First-principles data

crystal & symmetry & system & method & remark & result & experimental value \\
\hline
GaAl2N2P & P3m1 & substitutional Pb on the Al site (site 3 of 4), on 1 of 16 sublattice sites & r2SCAN & - & lattice constant a 3.367 Å; lattice constant c 16.89 Å; mean distance from the doped site to its 3 nearest neighbours 2.384 Å; change in volume per atom 2.282 % & - \\
La-Rh-Ga compound LaRhGa & P-62m & (10-10) slab, 18.4 Å slab & MS-PBEl & - & work function 2.41 eV & - \\
yttrium aluminum oxide YAl3O6 & C2/c & (001) slab, 10.2 Å slab & r2SCAN+D3(BJ)-ATM & - & electron affinity 2.07 eV & - \\
CrB-type TaB & - & substitutional Nb on the Ta site, 25% Nb substitution & rev-vdW-DF2 & - & density of states within about 0.4 eV of the Fermi level 0.224 states/eV per atom & - \\
magnesium manganese chloride Mg2MnCl6 & C2/m & atomically thin sheet, 2-layer slab & rVV10 & - & hole mass (harmonic mean over directions) 1.552 m_e; largest spin moment on one atom 4.482 μB & - \\
Ge4SSe3 & P21 & substitutional Sb on the Ge site (site 4 of 4), on 1 of 16 sublattice sites & LDA & doubtful: it includes the strain energy of another functional's geometry & substitution energy 0.67 eV & - \\
TiNiSi & P-62m & - & r2SCAN & - & volume 12.9 Å³ per atom & TiNiSi (Pnma): volume 13.19 Å³/atom (diffraction) \\
lanthanum nickel oxide La2Ni2O5 & P42/m & (110) slab, 9.3 Å slab & PBEsol & - & surface energy 1.20 J/m² & - \\